Calculated properties

When Cu2O (P43212) is calculated with r²SCAN, the volume is 12.8 Å^3/atom. As measured, Cu2O (Pn-3m) has a volume of 12.97 Å³/atom (diffraction).

When a chromium atom occupying a nickel lattice site in Ni₂GeO₄ (Fd-3m, no. 227) (1-in-8 replacement) is calculated with r²SCAN (remark: doubtful: the moment doesn't fit the electron count, so bands are partly filled on this k-mesh), the net μ_spin per cell is 16.44 μB and the largest local spin magnetic moment μ_spin is 2.701 μB.

When Sn₂NbBa₃O₉ (P-3m1, no. 164) is calculated with GGA-PBEsol, the electronic DOS in a window of about ±0.4 eV centered on the Fermi energy is 0.201 states/eV per atom.

When the (001) surface of IrN2 (P21/c) (9.3 Å film) is calculated with HSE, the computed VBM–CBM gap is 0.00 eV.